Simulation summary

[DFT-PBEsol] SrYIr4C4 (strontium yttrium iridium carbide) in F222, under an applied pressure of 4 GPa: volume per atom = 14 Å³/atom
[PET-MAD-S 1.6 (machine-learned potential)] HfNi2Si2 (hafnium nickel silicide) in I4/mmm, under biaxial strain of +3% in the (100) plane: volume per atom = 14 Å³/atom
[DFT-PBE] BaSrHf2O6 in P4/mmm: volume per atom = 14 Å³/atom
[DFT (r2SCAN)] cubic perovskite CaSnO3: volume per atom = 13 Å³/atom; vs measured: volume = 10.97 Å³/atom (diffraction)
[PET-OMat-S (machine-learned potential)] In4P2AsSb in Pm, -0.75% uniaxial strain along [001]: volume per atom = 30 Å³/atom
[DFT-PBE] C3 Ge3 Si8 Sn2 in P3m1: volume per atom = 19 Å³/atom
[PET-OMat-S (machine-learned potential)] TiCuAl2 in R3m: volume per atom = 15 Å³/atom
[GFN1-xTB (tight binding)] Pb5 S1 Te4 in I4/mmm, under an applied pressure of 1.5 GPa: volume per atom = 28 Å³/atom